Simulation summary

| Compound | Space group | System | Method | Computed bandgap [eV] | experiment |
|---|---|---|---|---|---|
| C2HfTaV | R3m, no. 160 | (11-20) face, film 9.3 angstroms in thickness | r2SCAN+D3(BJ)-ATM | 0.00 | - |
| ordered Nb3Se0.5S0.5 | Pm-3, no. 200 | - | DFT-r2SCAN | 0.00 | - |
| Ni2Cu7 | P-31m | - | DFT-r2SCAN | 0.00 | - |
| Ca4Zn3In | I4/mmm | (100) surface, 13.0 Å film | DFT-HSE06 | 0.00 | - |
| Ag2F5H2 | Immm, no. 71 | (0 1 0) face, film 9.6 angstroms in thickness | optPBE-vdW | 0.00 | - |
| MoTa7 | R-3m, no. 166 | (11-20) face, film 4.6 angstroms in thickness | DFT-HSE06 | 0.00 | - |
| OSiSr3 | Pnma, no. 62 | (0 0 1) face, film 10.6 angstroms in thickness | HSE12s | 0.35 | bulk OSiSr3 (Pnma): band gap = 0.84 eV (powder, diffuse reflectance) |
| Al3AsInSb3 | Cm, no. 8 | (0 1 0) face, film 8.7 angstroms in thickness | DFT (LDA) | 0.92 | - |